Computed values

| Crystal | Space group | System | Theory | Remark | Result | experimental value |
|---|---|---|---|---|---|---|
| Co3MoSi5 | I-4m2, No. 119 | neutral Co self-interstitial (Co_i), 36-atom supercell | r²SCAN | - | largest shift of a host atom 0.111 Å | - |
| ditungsten carbide (W2C) | P-31m, No. 162 | (11-20) surface plane, 7.8 Å thick film | HSEsol | - | work function 3.9 eV | W2C (phase not stated): work function = 4.58 eV (Richardson constant 190 A/cm2K2) |
| AuCs4H3 | Pmmm, No. 47 | - | rMGGAC | - | calculated widest gap near the Fermi level 2.000 eV; calculated gap between filled and empty levels 2.000 eV | - |
| IrPd5 | P-6m2 | (11-20) surface, 5.5 Å film | PET-MAD-S 1.6 (machine-learned potential) | - | surface energy 1.9 J/m² | - |
| FeCo3Ni8 | P-31m | - | GGA-PBEsol | - | calculated band gap 0.0 eV | - |
| spinel zinc aluminum selenide | - | - | B3PW91 | - | calculated band gap 2.9 eV | ZnAl2Se4 (I-4): band gap = 3.52 eV (13 K, optical energy gap) |
| HfZr2Cr2N5 | C2/m | (100) surface, 10.4 Å film | PET-OMat-S (machine-learned potential) | - | surface energy 1.3 J/m² | - |
| PdSeO3 | - | neutral Pd-on-Se antisite in a sheet, 40-atom cell | AM05 | doubtful | electron affinity 4.5 eV | - |
| BiZrSc | - | (001) film, around 8 Å in thickness, indices relative to the ordered structure's axes, outermost Sc exchanged for Lu | mTASK | - | density of states within about 0.2 eV of the Fermi level 0.471 states/eV per atom | - |
| Sc7BCl12 | R-3, No. 148 | - | v2-sregTM | - | density of states within about 0.4 eV of the Fermi level 0.459 states/eV per atom | - |
| Sc3SiTe2 | C2/m, No. 12 | I incorporated on the Te sublattice (I_Te) (site 2 of 3), 1 in every 12 substituted | DFT-LDA | doubtful: it includes the strain energy of another functional's geometry | substitution energy 0.3 eV | - |
| LaBaNO(100) surface | Pca2_1, No. 29 | 11.1 Å thick film | HSE | - | surface energy 0.6 J/m² | - |
| Ir3Ru | P-6m2, No. 187 | Cu incorporated on the Ir sublattice (Cu_Ir) (next to 12 Ir), 1 in every 27 substituted | PET-MAD-S 1.6 (machine-learned potential) | - | substitution energy 0.2 eV | - |
| Cs2MoCl4I2 | I4/mmm | neutral Cl vacancy, 36-atom cell, from the pure elements | PET-OMat-S (machine-learned potential) | - | formation energy 1.7 eV | - |
| nickel bismuthide (NiBi) | Cmcm, No. 63 | (100) surface plane, 7.4 Å thick film | PET-OMat-S (machine-learned potential) | - | surface energy 0.8 J/m² | - |
| Al3Co3NbW | P4mm, No. 99 | - | GGA-PBEsol | - | density of states within about 0.4 eV of the Fermi level 0.883 states/eV per atom | - |
| AlPd2Zr2Sb(110) surface | I-42d, No. 122 | 11.0 Å thick film | HISS+SOC | doubtful: the gap is so narrow that the bands may be crossed or inverted | calculated band gap 0.1 eV | - |
| AlIn4PAs4(100) surface | I-4m2, No. 119 | 8.4 Å thick film | HISS | - | calculated band gap 2.0 eV | - |
| CuAuYSi2(100) surface | I-4m2, No. 119 | 10.1 Å thick film | PET-OMAD-S (machine-learned potential) | - | surface energy 1.4 J/m² | - |
| CrSrBaO4(010) surface | P2_1/m, No. 11 | 11.5 Å thick film | GGA-PBEsol | - | calculated band gap 0.4 eV | - |
| Ga4NP3 | R3m, No. 160 | Si incorporated on the P sublattice (Si_P) (site 2 of 3), 1 in every 12 substituted | vdW-DF-C09 | doubtful: the moment doesn't fit the electron count, so bands are partly filled on this k-mesh | calculated gap between filled and empty levels 0.000 eV | - |
| CaCdPb | P-62m | (10-10) surface, 20.0 Å film | DFT-LDA | doubtful: it includes the strain energy of another functional's geometry | surface energy 1.0 J/m² | - |
| In3PtY4 | - | (110) film, around 10 Å in thickness, indices relative to the ordered structure's axes, outermost Y exchanged for La | r²SCAN | - | density of states within about 0.2 eV of the Fermi level 0.652 states/eV per atom | - |
| Sc3HfO | Cm | - | HSE | - | volume 19 Å³ per atom | - |
| Hg5Cd3Te8 | Cm, No. 8 | Bi incorporated on the Te sublattice (Bi_Te) (site 6 of 8), 1 in every 16 substituted | GGA-PBEsol | - | substitution energy 1.2 eV | - |
| SnMo3S7Te | P3m1, No. 156 | Sc incorporated on the Mo sublattice (Sc_Mo) (site 1 of 3), 1 in every 9 substituted | r²SCAN | - | density of states within about 0.4 eV of the Fermi level 0.157 states/eV per atom | - |
| Hf5Te4(110) surface | I4/m, No. 87 | 22.5 Å thick film | HSE | - | calculated band gap 0.0 eV | - |
| La2MgCa | P4mm, No. 99 | - | MACE-MPA-0 (machine-learned potential) | without LO-TO splitting | highest zone-center phonon frequency 183 cm⁻¹ | - |
| TiZr2Ge2 | P4/mbm, No. 127 | - | WC | - | density of states within about 0.4 eV of the Fermi level 0.854 states/eV per atom | - |
| AlCsTe2 | C2/c, No. 15 | - | r²SCAN | - | mean distance from Cs to its 8 nearest neighbours 4.067 Å | - |
| Co3Pt4Cu | P4/mmm | (110) surface, 5.7 Å film | optB88-vdW | - | calculated band gap 0.0 eV | - |
| ScSeCl | Pmmn, No. 59 | - | rVV10 | doubtful | hole mass (harmonic mean over directions) 0.543 m_e | - |